Benchmark for ScMn2NbO6 (R3)

Lattice constant c. Calculations give 14.38 Å with PBE+U. Experiment gives 14.179 Å (synchrotron powder X-ray diffraction at room temperature).

Lattice constant a. Calculations give 5.388 Å with PBE+U. Measurements give 5.326 Å (synchrotron powder X-ray diffraction at room temperature).